Simulation summary

| Crystal | Symmetry | System | experiment | Theory | Remark | Result |
|---|---|---|---|---|---|---|
| rutile GeO2 | P42/mnm | (001) surface, 10.2 Å thick film | bulk GeO2 (rutile, P42/mnm): band gap = 4.68 eV (10 K, optical absorption) | HSE06@PBE | - | calculated band gap 2.1 eV |
| K2NaAlAs2 | Ibam | (010) surface, 22.7 Å film | - | DFT-r2SCAN | - | CBM depth below vacuum 0.8 eV |
| Ta2GaC MAX phase | P63/mmc | (11-20) surface, 7.7 Å film | - | DFT-PBEsol | - | workfunction 3.9 eV |
| rhombohedral ordered CoGe0.25Si0.75 | R3 | neutral vacant Co site (next to 6 Co, 2 Ge and 5 Si), 32-atom host supercell, chemical potentials taken from the elemental phases | - | MACE-MPA-0+D3(BJ) (machine-learned potential) | - | E_f 1.5 eV |
| rhombohedral KNbO3 | - | - | - | HSE06@PBE | - | calculated widest band gap in the vicinity of the Fermi level 4.145 eV; calculated occupied-unoccupied gap 4.145 eV |
| tetragonal LiBeAs | P4/nmm | (001) surface, 12.1 Å thick film | - | PBEsol+D3(BJ) | - | calculated band gap 1.1 eV |
| cubic CdSe | F-43m | (110) surface, 4.3 Å thick film | CdSe (phase not stated): ionisation energy = 6.62 eV (single crystal, (110) face, 1x1 surface) | PBEsol+D3(BJ) | - | IP 5.8 eV |
| RbTlGa2Se2Te2 | F222 | - | - | DFT-PBEsol | - | energy of mixing ΔE_mix (reference states: TlGaSeTe and RbGaSeTe, both in space group Fmmm) 2.802 meV per atom |
| trigonal EuIn2Bi2 | P-3m1 | - | - | PET-OMat-S (machine-learned potential) | - | incompressibility 29 GPa |
| Ge2Sb2Te5 | Cm | - | - | DFT-r2SCAN | - | shortest interatomic contact 2.711 Å |
| tetragonal YCu2Ge2 | I4/mmm | - | - | DFT (LDA) | - | calculated band gap 0.0 eV |
| tetragonal KInTe2 | I4/mcm | substitutional Pb on the In site, substituted fraction x = 1/8 | - | DFT-HSE06 | - | calculated widest band gap in the vicinity of the Fermi level 0.684 eV; calculated occupied-unoccupied gap 0.198 eV; maximum site-projected spin moment 0.111 μB |
| orthorhombic ordered W0.5Mo0.5Se2 | Pmma | 2D slab, 1-layer | - | DFT (LDA) | doubtful | effective mass of electrons 0.63 m_e |
| monoclinic ordered Sb2S0.5SeTe1.5 | Cm | 2D slab, 3L | - | r²SCAN+D3(BJ) | doubtful | CBM depth below vacuum 4.8 eV |
| tetragonal LiTi2O4 | I41/amd | substitutional Ag on the Li site, substituted fraction x = 1/4 | - | GFN1-xTB (tight binding) | - | DOS near EF (about ±0.4 eV) 0.547 states/eV per atom |
| rhombohedral Ga2CS | R3m | substitutional Sb on the S site, substituted fraction x = 1/7 | - | PBEsol+D3 | doubtful: it includes the strain energy of another functional's geometry | energy of substitution 3.2 eV |
| rhombohedral MgIn2Se4 | R-3m | - | - | MACE-MPA-0+D3(BJ) (machine-learned potential) | - | atomic volume 27 Å³/atom |
| triclinic TiGeSi2N4O2 | P1 | - | - | DFT-PBEsol | doubtful: it includes the strain energy of another functional's geometry | formation energy per atom -1.4 eV atom⁻¹ |
| brannerite-type ThTi2O6 | - | - | - | DFT-r2SCAN | - | calculated band gap 3.4 eV |
| orthorhombic ordered Ga0.25Al0.75N | C222 | neutral vacant N site (next to 2 Al and 2 Ga), biaxially strained by -2.4% in the (110) plane ({100} in cubic notation), cell of 32 atoms, elemental reference states | - | MACE-MPA-0 (machine-learned potential) | - | E_f 3.9 eV |
| rhombohedral Cd2AsPSe6 | R3 | 2D slab, 2L | - | rVV10 | doubtful | IP 5.9 eV |
| orthorhombic ordered Hf0.5Ti0.5N | Pmmn | - | - | DFT-PBE | - | lowest zone-center optical phonon frequency (negative if imaginary) 121.1 1/cm |
| tetragonal Hf2Zr4Ni3Pt3Ge6 | P-4m2 | - | - | DFT-r2SCAN | - | formation energy per atom -1.0 eV atom⁻¹ |
| tetragonal AlTaO4 | I41md | substitutional Sn on the Al site, substituted fraction x = 1/6 | - | revPBE | doubtful: it includes the strain energy of another functional's geometry | energy of substitution 5.5 eV |